Calculated properties

GAM run on gallium antimonate (GaSbO4) [P21/c] finished: mean electronic relative permittivity = 4.215, long-wavelength refractive index (mean over directions) = 2.053
GGA-PBEsol run on BaPdInAl2 [I4mm] finished: lowest optical phonon at the zone centre (negative if imaginary) = 69.19 cm⁻¹
LDA+SOC run on IrRhCdGa [F-43m] finished: formation energy = -0.21 eV per atom
GGA-PBEsol run on Rb2Mg2PSb [P4mm] finished: bulk modulus = 24 GPa
MS-PBEl run on Ag3Al [Pm-3m], same cell size and shape as Ag3In finished: density of states within about 0.2 eV of the Fermi level = 0.314 states/eV per atom, mean Fermi velocity = 11.47 10⁵ m/s
B1WC run on tantalum(V) oxide (Ta2O5) [C2/m], pressure: 6 GPa finished: theoretical smallest direct gap = 3.438 eV; vs measured: Ta2O5 (Amm2) at ambient pressure: band gap 4.0 eV (powder, diffuse reflectance)
r²SCAN run on WNbMoAl [P4mm], same cell size and shape as TiNbMoAl (remark: doubtful) finished: phonon-limited resistivity at 300 K = 94.5 μΩ cm
GGA-PBEsol run on KRbNaInF6 [F-43m] finished: shear modulus (Hill average) = 22.71 GPa, Young's modulus (Hill average) = 57.68 GPa, highest zone-centre vibration of the computed cell = 510.7 cm⁻¹, Poisson's ratio (Hill average) = 0.270, longitudinal speed of sound in a polycrystal = 4.304 km/s, transverse speed of sound in a polycrystal = 2.417 km/s